Calculated properties

Task: estimate the evGW0@r²SCAN result for trigonal InAlP2 (P3m1, trigonal) (using the InAlAs2 cell parameters).
Answer: calculated Eg^dir 1.930 eV
Experimentally, Al0.5In0.5P (alloy, F-43m) has a smallest direct gap of 2.69 eV (film, 5 K).

Q: What does mBJ give for Al2GeS (I-42d) (at 2 GPa)?
A: The calculated Eg^dir is 2.046 eV.

Q: What does HSE06+D3(BJ) give for orthorhombic C6H5I2N (P2_12_12_1, orthorhombic)?
A: The calculated Eg^dir is 3.807 eV and the hole effective mass (harmonic mean over directions) is 3.760 m_0.

Q: What does optPBE-vdW give for monoclinic C20H8N2S4 (P2_1, monoclinic) (at p = 3 GPa)?
A: The calculated Eg^dir is 1.602 eV.